Simulation summary

When hexagonal NiTiTe3 [P63mc] is calculated with r²SCAN+rVV10, the volume per atom is 23.4 Å³/atom.

We ran r²SCAN on hexagonal NiGe [P63/mmc] and found that its volume per atom is 13.8 Å³/atom. In experiments on NiGe (Pnma), the volume is 13.40 Å³/atom (diffraction).

We ran r²SCAN+rVV10 on monoclinic K2PtTe3 [C2/m] and found that its volume per atom is 32.1 Å³/atom.

We ran r²SCAN+rVV10 on orthorhombic K2PtP2 [Cmcm] and found that its volume per atom is 25.7 Å³/atom.

When orthorhombic TiSe3 [Pcca] is calculated with rev-vdW-DF2, the volume per atom is 22.0 Å³/atom.

We ran r²SCAN on orthorhombic ReSbO5 [P212121] and found that its volume per atom is 17.6 Å³/atom.

When orthorhombic FeCo2Ni2 [Cmmm] is calculated with r²SCAN, the volume per atom is 10.9 Å³/atom.

We ran r²SCAN on hexagonal MgTaAs2 [P63/mmc] and found that its volume per atom is 18.9 Å³/atom.

We ran r²SCAN on tetragonal RbNa2PO4 [I-42m] and found that its volume per atom is 14.5 Å³/atom.

We ran r²SCAN on orthorhombic LiRhAl2 [Cmcm] and found that its volume per atom is 13.5 Å³/atom. As measured, LiRhAl2 (Fm-3m) has a volume of 13.35 Å³/atom (diffraction).

We ran r²SCAN on orthorhombic Cs8(NO2)(N3)7 [Pmm2] and found that its volume per atom is 21.6 Å³/atom.

We ran r²SCAN on ScAg5 [P-62m] and found that its volume per atom is 17.9 Å³/atom.

When trigonal ordered K0.25Li0.75NbO2 [P-3m1] is calculated with r²SCAN, the volume per atom is 10.3 Å³/atom.

We ran r²SCAN on Fe(SO4)F [P4/n] and found that its volume per atom is 11.1 Å³/atom.

We ran HSE on monoclinic BiInO2F2 [P21/c] and found that its volume per atom is 13.7 Å³/atom.

When orthorhombic V2OsB2 [Cmmm] (nonmagnetic calculation) is calculated with r²SCAN, the volume per atom is 10.0 Å³/atom.